Experiment gives PbS0.5Se0.5 (alloy, Fm-3m) a band gap of 0.33 eV (300 K). HSE06@PBE gives Pb2SSe (Pmm2) a calculated direct band gap of 0.869 eV.

HSE06 predicts that NaLiCrO4 (Cmcm) (+4.5% shear strain between [001] and [100]) has a calculated direct band gap of 4.028 eV.